{"compound": "ordered BiIn₀.₅Ga₀.₅O₃", "space_group": "P6̄m2, No. 187", "method": "GW (G0W0 from PBE)", "calculated lowest direct band-gap energy E_dir [eV]": 2.723}
{"compound": "GeSi₂O₆", "space_group": "C222, No. 21", "system": "-1.5% isotropic strain within the (001) plane", "method": "HSE06", "calculated lowest direct band-gap energy E_dir [eV]": 6.582}
{"compound": "Ba₂ScNbO₆", "space_group": "P4/mmm, No. 123", "system": "[110] axis strained uniaxially by +1%", "method": "revTPSS", "calculated lowest direct band-gap energy E_dir [eV]": 0.641}
{"compound": "Ca₄CTeI₂", "space_group": "C2/m, No. 12", "method": "LDA", "calculated lowest direct band-gap energy E_dir [eV]": 0.982}
{"compound": "Cs2NaYCl6", "space_group": "Fm-3m", "system": "at 0.5 GPa", "method": "GLLB-SC", "calculated lowest direct band-gap energy E_dir [eV]": 8.692}
{"compound": "K₂Na₂H₄SeS₃", "space_group": "Cm, No. 8", "method": "HSE03", "calculated lowest direct band-gap energy E_dir [eV]": 3.721}
{"compound": "CsMgCl3", "space_group": "R-3m", "method": "PBEsol", "calculated lowest direct band-gap energy E_dir [eV]": 5.130, "experimental value": "CsMgCl3 (P63/mmc): band gap = 8.5 eV"}
{"compound": "demicheleite-(Cl) (BiSCl)", "space_group": "Pnma", "system": "-1% biaxial strain in the (001) plane", "method": "PBE+D3(BJ)", "calculated lowest direct band-gap energy E_dir [eV]": 1.946, "experimental value": "unstrained BiSCl (Pnma): band gap = 1.9 eV (powder)"}
{"compound": "wurtzite CdS", "method": "PBE0", "calculated lowest direct band-gap energy E_dir [eV]": 2.830, "experimental value": "band gap = 2.4 eV (bulk)"}
{"compound": "2H-MoTe₂", "system": "-1% isotropic strain within the (0001) plane", "method": "LDA", "calculated lowest direct band-gap energy E_dir [eV]": 1.129, "experimental value": "unstrained MoTe2 (P63/mmc): smallest direct gap = 1.03 eV (room-temperature photoluminescence)"}
{"compound": "Al2PAs", "space_group": "R3m", "method": "PBEsol", "calculated lowest direct band-gap energy E_dir [eV]": 2.124}
{"compound": "cubic SrTiO₃", "space_group": "Pm3̄m, No. 221", "system": "(001) plane strained biaxially by +1.5%, remaining dimensions unchanged", "method": "r2SCANh", "calculated lowest direct band-gap energy E_dir [eV]": 3.226, "experimental value": "unstrained SrTiO3 (perovskite, Pm-3m): smallest direct gap = 3.75 eV (ellipsometry)"}
{"compound": "Ag3AsSe3", "space_group": "R3c", "method": "SCAN", "calculated lowest direct band-gap energy E_dir [eV]": 1.340}
{"compound": "PbGe3S2Se2", "space_group": "Imm2", "method": "optB88-vdW", "calculated lowest direct band-gap energy E_dir [eV]": 0.759}
{"compound": "ordered Sc₀.₂₅In₀.₂₅Al₀.₅N", "space_group": "I4̄, No. 82", "system": "[001] axis strained uniaxially by -2.4%", "method": "LDA", "calculated lowest direct band-gap energy E_dir [eV]": 2.857}
{"compound": "Ga₃AsP₂O₁₂", "space_group": "C2, No. 5", "system": "-1.6% isotropic strain within the (001) plane", "method": "r²SCAN", "calculated lowest direct band-gap energy E_dir [eV]": 4.654}
{"compound": "orthorhombic Ca₂Ge", "method": "WC", "calculated lowest direct band-gap energy E_dir [eV]": 0.250}
{"compound": "ordered Ge₀.₂₅Si₀.₇₅", "space_group": "Cm, No. 8", "system": "[001] axis strained uniaxially by -2%", "method": "PBE", "calculated lowest direct band-gap energy E_dir [eV]": 0.414}
{"compound": "ZrSnHf₂Si₂O₁₂", "space_group": "C2, No. 5", "system": "[010] axis strained uniaxially by -3%", "method": "HSE06@PBE", "calculated lowest direct band-gap energy E_dir [eV]": 5.803}
{"compound": "α-ZrNBr", "system": "+1.6% isotropic strain within the (001) plane", "method": "PBE+D3(BJ)", "calculated lowest direct band-gap energy E_dir [eV]": 1.660}
{"compound": "ordered Hf₀.₇₅Zr₀.₂₅O₂", "space_group": "P4̄2m, No. 111", "system": "+2.4% isotropic strain within the (001) plane", "method": "HSE06@PBE", "calculated lowest direct band-gap energy E_dir [eV]": 6.012}
{"compound": "HfSSe", "space_group": "P3̄m1, No. 164", "method": "LDA", "remark": "doubtful: the gap is so narrow that the bands may be crossed or inverted", "calculated lowest direct band-gap energy E_dir [eV]": 0.888}
{"compound": "SnPbHf₂O₆", "space_group": "Amm2, No. 38", "method": "r²SCAN", "calculated lowest direct band-gap energy E_dir [eV]": 2.859}
{"compound": "Ba2YNbO6", "space_group": "Fm-3m", "system": "+0.75% biaxial strain in the (001) plane", "method": "HSE06@PBE", "calculated lowest direct band-gap energy E_dir [eV]": 4.824, "experimental value": "unstrained Ba2YNbO6 (Fm-3m): band gap = 3.8 eV (powder, diffuse reflectance)"}